DFT results

| compound | space group | case | method | remark | result | experiment |
|---|---|---|---|---|---|---|
| Pb$_{3}$ZnS$_{4}$ | P4/mmm | on the lattice of Pb3SnS4 | DFT (r2SCAN) | - | lowest zone-center optical phonon frequency (negative if imaginary) -149.7 cm-1 | - |
| SrAu$_{2}$Zn | R$\bar{3}$m | on the lattice of SrRh2Zn | DFT (r2SCAN) | without LO-TO splitting | highest phonon wavenumber at q = 0 (without LO–TO splitting) 191 cm-1 | - |
| Ge$_{3}$C | P$\bar{3}$m1 | - | DFT (PBEsol) | - | compression modulus 93 GPa | - |
| LiZrIrGe | F-43m | - | DFT (PBEsol) | - | conduction-band effective mass 0.47 mₑ | - |
| Sc$_{2}$Te | P4/nmm | - | DFT (PBEsol) | - | lowest zone-center optical phonon frequency (negative if imaginary) 73.56 cm-1 | - |
| Zn4SSe2Te | P-4m2 | - | DFT (r2SCAN) | without LO-TO splitting | highest phonon wavenumber at q = 0 (without LO–TO splitting) 287 cm-1 | - |
| BaCaGa | P4/nmm | - | vdW-DF3-opt2 | - | density of states within about 0.2 eV of the Fermi energy 0.665 states/eV per atom | - |
| Pt2SSe | P-4m2 | -3% uniaxial strain along [110], other dimensions held | r²SCANh | - | calculated energy band gap 1.29 eV | - |
| CoFI | P2$_{1}$/m | - | BEEF-vdW | without LO-TO splitting | highest phonon wavenumber at q = 0 (without LO–TO splitting) 394 cm-1 | - |
| 3R-MoSSe | R3m | -0.75% biaxial strain in the (0001) plane | PBEsol on HSE06 bands + SOC | - | cross-plane electron mobility (normal to the strained plane, 300 K) 181.8 cm2/V·s; one-third of the trace of the hole mobility tensor at room temperature 180.1 cm2/V·s; mean in-plane hole mobility at room temperature (plane of strain) 217.7 cm2/V·s; μ$_{h}$ (300 K, perpendicular to the strained plane) 105.1 cm2/V·s | - |
| pyrite-type SiO2 | Pa-3 | at 6 GPa | PBE0 | - | lowest zone-center optical phonon frequency (negative if imaginary) 348.6 cm-1 | - |
| BiCuSeO | P4/nmm | - | DFT (PBEsol) | - | unit-cell parameter a 3.896 Å; lattice parameter c 8.887 Å; ρ 9.049 g/cm³; average nearest-neighbor distance 2.402 Å; min. O–1NN distance 2.322 Å; longest O bond length in the first coordination shell 2.322 Å | a = 3.922, c = 8.916 Å (ZrCuSiAs-type tetragonal, ceramic, 300 K, XRD Rietveld refinement), density = 8.9 g/cm³ (ZrCuSiAs type, 298 K, theoretical density from lattice parameters) |
| HfRh$_{2}$Ga | I4/mmm | - | PBEsol+DMFT | - | largest long-lived d-shell local moment in the paramagnetic state 0.098 μ_B; highest instantaneous on-site magnetic moment of the d electrons 1.205 μ_B; mass enhancement factor 1.097 | - |
| NbCo$_{2}$Cu | Fm$\bar{3}$m | +1.5% biaxial strain in the (001) plane, other dimensions held | AM05 | - | density of states within about 0.2 eV of the Fermi energy 0.395 states/eV per atom; mean carrier speed at the Fermi energy 3.399 10⁵ m/s; strain energy E$_{s}$ 7.790 meV atom⁻¹; direction-averaged in-plane stress σ$_{ip}$ (positive for tension) 6.455 GPa | - |
| In$_{2}$GaAs$_{3}$ | I$\bar{4}$m2 | - | DFT (r2SCAN) | - | ρ 5.472 g/cm³; average nearest-neighbor distance 2.561 Å; unit-cell parameter a 4.207 Å; lattice parameter c 17.97 Å; avg. NN distance at the As site (4 neighbors) 2.584 Å | - |
| HfMoSn$_{2}$S$_{8}$ | C2/m | -0.75% biaxial strain in the (010) plane | PET-OMat-S (machine-learned potential) | without LO-TO splitting | highest phonon wavenumber at q = 0 (without LO–TO splitting) 326 cm-1 | - |
| TiNbF$_{6}$ | Fm$\bar{3}$m | - | TPSS | - | maximum local spin moment 1.708 μ_B | - |
| In2CuGa3O6 | C2/m | +3% biaxial strain in the (001) plane | DFT (r2SCAN) | - | density of states within about 0.4 eV of the Fermi energy 0.200 states/eV per atom; strain energy E$_{s}$ 19.85 meV atom⁻¹; direction-averaged in-plane stress σ$_{ip}$ (positive for tension) 8.221 GPa | - |
| CsSnH | P2$_{1}$/m | - | HISS+SOC | - | calculated energy band gap 1.09 eV | - |
| barium aluminum niobate (Ba$_{2}$AlNbO$_{6}$) | P4/mmm | - | DFT (PBEsol) | - | formation energy from the elements -3.00 eV/atom | - |
| Pb4MgS4Se | R-3m | - | hybrid DFT (HSE06) | - | calculated lowest direct bandgap 1.033 eV | - |
| Cs$_{2}$NaLi$_{3}$F$_{6}$ | C2 | - | DFT (PBEsol) | - | formation energy from the elements -2.77 eV/atom | - |
| Hf$_{2}$PdPt$_{5}$ | I4/mmm | - | DFT (r2SCAN) | - | cell volume per atom 16.0 Å³/atom | - |
| SrRh$_{2}$B$_{2}$N | I4/mmm | - | optPBE-vdW | - | density of states within about 0.2 eV of the Fermi energy 0.257 states/eV per atom; Hill shear modulus 67.71 GPa; VRH-averaged elastic modulus E 179.2 GPa; elastic constant C$_{11}$ 214.9 GPa; elastic constant C$_{12}$ 162.9 GPa; elastic constant C$_{13}$ 116.0 GPa | - |
| Ba$_{2}$TiSnO$_{6}$ | Fm$\bar{3}$m | - | hybrid DFT (HSE06) | - | lowest zone-center optical phonon frequency (negative if imaginary) 124.5 cm-1 | - |
| O1-nickel dioxide | P$\bar{3}$m1 | +1.6% uniaxial strain along [1-100] | HSE06+D3 | doubtful: two programs disagree under rVV10 | lattice parameter c 4.563 Å | - |
| stannite CuMn$_{2}$InSe$_{4}$ | - | -2.25% biaxial strain in the (001) plane | SevenNet-0 (machine-learned potential) | without LO-TO splitting | highest phonon wavenumber at q = 0 (without LO–TO splitting) 201 cm-1 | - |
| PbHg$_{2}$ZnTe$_{4}$ | R3m | - | DFT (PBEsol) | - | formation energy from the elements -0.16 eV/atom | - |
| MgCdSSe | R3m | -0.75% biaxial strain in the (0001) plane | DD-RSH-CAM | - | calculated energy band gap 2.80 eV | - |
| VPbO$_{2}$ | R$\bar{3}$m | - | hybrid DFT (HSE06) | - | magnetization M 0.49 Bohr magnetons per atom | - |
| RbKLaYO$_{4}$ | P2/m | - | WC | - | hole effective mass m$_{h}$* harmonically averaged over directions 1.157 mₑ; highest phonon frequency at q = 0 for the cell used in the calculation 480.4 cm-1 | - |
| stannic oxide (SnO$_{2}$) | Cc | - | DFT (r2SCAN) | - | direction-averaged optical dielectric constant 2.761; n$_{avg}$ (long-wavelength limit, mean over directions) 1.662 | SnO2 (P42/mnm): refractive index = 2 (at 589 nm); SnO2 (rutile, P42/mnm): electronic permittivity = 3.9 |